First-principles data

| Formula | Space group | System | Functional | Remark | Result | expt. |
|---|---|---|---|---|---|---|
| Cd2 Cs3 O8 Ti2 Tl1 | P-4, no. 81 | - | DFT-LDA | doubtful: it includes the strain energy of another functional's geometry | formation energy -2.14 eV/atom | - |
| Au2 Nb1 Ta1 | Cmm2, no. 35 | - | DFT (PBEsol) | - | density of states N(E) averaged over approximately E_F ± 0.2 eV 0.743 states/eV per atom; mean magnitude of the group velocity on the Fermi surface 4.779 10⁵ m/s | - |
| Hf2 Te6 Ti1 | R-3, no. 148 | sheet, 2-layer stack | rMS-RPBEl | - | calculated band-gap energy 0.00 eV | - |
| In1 S3 Si1 | C2/m, no. 12 | - | PET-OMat-S+D3(BJ) (machine-learned potential) | - | cell volume per atom 21.5 Å3/atom | - |
| Ba1 La2 N2 Se2 Sr1 | Pc, no. 7 | - | DFT (PBEsol) | - | BaLaNSe–SrLaNSe mixing energy (Pca21 endmembers as reference) 13.01 meV/atom | - |
| AcOH | R-3m | N substituting for O, 1 in 8 | r2SCAN meta-GGA | doubtful: the run may have ended in a false, metastable or unconverged electronic or spin state | maximum local spin moment 0.715 μ_B | - |
| Ag1 Al6 Cu3 | P3m1, no. 156 | lead at the aluminum position (site 2 of 6), 1 in every 18 substituted | DFT-LDA | - | density of states N(E) averaged over approximately E_F ± 0.4 eV 0.308 states/eV per atom | - |
| Mg1 S4 Zn3 | P3m1, no. 156 | bismuth at the sulfur position (site 8 of 8), x_Bi = 4.17% | HSE06 hybrid DFT | doubtful: a hybrid seldom loses a moment, so this one has probably kept a false state from its start | calculated maximum bandgap in the neighbourhood of the Fermi energy 1.853 eV; calculated HOMO-LUMO gap 0.000 eV; M_tot per cell 0.000 μ_B; maximum local spin moment 0.000 μ_B | Zn0.75Mg0.25S (alloy, P63mc): band gap = 3.95 eV (film, 300 K, optical transmission) |
| Co2 Fe3 Pt5 | P2/m, no. 10 | - | r2SCAN meta-GGA | - | density of states N(E) averaged over approximately E_F ± 0.4 eV 0.553 states/eV per atom; degree of spin polarisation around E_F -49.74 %; maximum local spin moment 3.350 μ_B | - |
| Mg2SiO4 | P-3m1 | Sb substituting for Si, 1 in 6 | DD-r²SCANH | doubtful | calculated maximum bandgap in the neighbourhood of the Fermi energy 3.496 eV | undoped Mg2SiO4 (forsterite, Pnma): band gap = 7.8 eV |
| rhodium(IV) oxide (001) | Pa-3, no. 205 | film thickness 14.4 Å | HSE06 hybrid DFT | doubtful: it includes the strain energy of another functional's geometry | surface energy σ 1.69 J m⁻² | - |
| Co2Pt3Ni | P-3m1 | (0001) surface, 19.3 Å film | r²SCAN+rVV10 | - | density of states N(E) averaged over approximately E_F ± 0.2 eV 0.865 states/eV per atom; degree of spin polarisation around E_F -63.93 %; maximum local spin moment 2.145 μ_B | - |
| MgGaAs | C2 | (001) surface, 15.0 Å film | HSE06 hybrid DFT | - | work function φ 3.33 eV | - |
| Rh1 Sr2 Zn1 (11-20) | R3m, no. 160 | film thickness 6.5 Å | HSE06 hybrid DFT | - | work function φ 2.99 eV | - |
| Al1 Nb1 Ru2 | Fm-3m, no. 225 | molybdenum at the ruthenium position, 1 in every 16 substituted | r2SCAN meta-GGA | - | unit cell dimension a 6.167 angstrom; average of the 8 shortest interatomic distances from the doping site 2.679 angstrom; volume change per atom 0.585 % | - |
| Cu1 Ti1 Zr2 | - | (110) film, about 11 Å thick, with gold in place of the outermost copper | optB88-vdW | - | density of states N(E) averaged over approximately E_F ± 0.2 eV 1.120 states/eV per atom | - |
| bismuth diselenide | C2/m, no. 12 | sheet, 3-layer stack | HSE06+D3 | - | calculated band-gap energy 1.43 eV | - |
| Cd3 S2 Te1 | P3m1, no. 156 | neutral cadmium on the tellurium site, supercell of 24 atoms | r2SCAN meta-GGA | doubtful | M_tot per cell 0.000 μ_B | - |
| Pt3 S5 Se1 | Cm, no. 8 | - | PET-OMat-S+D3(BJ) (machine-learned potential) | doubtful: it relaxed to a cell whose proportions differ from the given one's by over 8% | frequency of the lowest Γ-point optical mode (negative values denote imaginary frequencies) 87.33 cm⁻¹ | - |
| beryllium diphosphide (001) | P41212, no. 92 | film thickness 12.7 Å | DFT-LDA | doubtful: it includes the strain energy of another functional's geometry | surface energy σ 0.96 J m⁻² | - |
| Bi1 Cu6 O8 | Fm-3m, no. 225 | - | AM05 | - | density of states N(E) averaged over approximately E_F ± 0.4 eV 0.566 states/eV per atom | - |
| Hf4VS8Se2 | Cm | sheet, 2 layers | r²SCAN+D3(BJ) | - | average distance from each atom to its closest neighbor 2.494 angstrom; z_max − z_min of the atomic positions 9.083 angstrom; average interlayer spacing 5.937 angstrom | - |
| As4 Ga3 In2 Sb1 | I-4m2, no. 119 | neutral gallium on the indium site, vs. pure elements, 30 atoms/cell | DFT (PBEsol) | - | E_form -0.26 eV | - |
| Cu7 Ga1 Pt8 | C2/m, no. 12 | pair in the close arrangement | DFT (PBEsol) | doubtful | pair interaction energy (negative = attractive) 0.081 eV | - |
| potassium manganese trichloride (010) | P21/m, no. 11 | film thickness 7.8 Å | HISS | not the ground state | maximum local spin moment 4.562 μ_B | - |
| Ir1 O4 Ru1 (110) | I41md, no. 109 | film thickness 6.7 Å | HSE06 hybrid DFT | - | density of states N(E) averaged over approximately E_F ± 0.2 eV 0.392 states/eV per atom | - |
| Au2 Fe1 Pt3 | C2/m, no. 12 | - | SevenNet-l3i5 (machine-learned potential) | - | polycrystalline shear modulus in the Voigt-Reuss-Hill approximation 45.82 GPa; Hill-averaged Young's modulus 127.6 GPa; highest Gamma-point phonon wavenumber of the calculated cell 183.0 cm⁻¹; ν (Hill average) 0.393; polycrystalline longitudinal elastic wave velocity v_l 3.770 km s⁻¹; transverse wave speed c_T in a polycrystalline solid 1.586 km s⁻¹ | - |
| Cu1 Sc1 Se2 | P3m1, no. 156 | - | HISS | - | calculated direct gap E_g,dir 2.806 eV | - |
| Hg2 Mg1 S4 Zn1 | P3m1, no. 156 | lithium at the mercury position (site 2 of 2), 1 in every 8 substituted | r²SCAN+D3(BJ) | doubtful: the moment doesn't fit the electron count, so bands are partly filled on this k-mesh | M_tot per cell 0.555 μ_B; maximum local spin moment 0.069 μ_B | - |
| Zr2PdNiGe4 | Pm | In substituting for Ge (next to 3 Ge, 2 Ni, 2 Pd and 2 Zr), 1 in 16 | HSEsol | - | density of states N(E) averaged over approximately E_F ± 0.4 eV 0.235 states/eV per atom | - |
| Pt2AgS3 | P-3m1 | - | r2SCAN meta-GGA | doubtful | electron effective mass m* 0.27 m_0 | - |
| PtAg3 | Pm-3m | Zn substituting for Pt, 1 in 8 | r2SCAN meta-GGA | - | energy of substitution -0.14 eV | - |